First-principles data

Q: What does DFT (PBEsol) give for Ag1 Cu1 O2 (space group C2/m)?
A: The mean atomic volume is 12 Å3/atom.
As measured, Ag1 Cu1 O2 (R-3m) has a volume of 12.39 Å³/atom (diffraction).

Task: estimate the r2SCAN meta-GGA result for Hf2 Ir4 Ni1 Pt1 (space group P4/mmm) (element: Ni).
Answer: average screening contribution to the Ni 2p3/2 shift -0.41 eV

Task: estimate the HSE06 hybrid DFT result for Cd1 Ge2 O6 Zn1 (space group C2/c).
Answer: theoretical direct band gap 3.66 eV and density 5.77 g/cc

Task: estimate the r2SCAN meta-GGA result for Ba1 Cu2 Ge1 S4 (space group I-42m).
Answer: ε(0) 11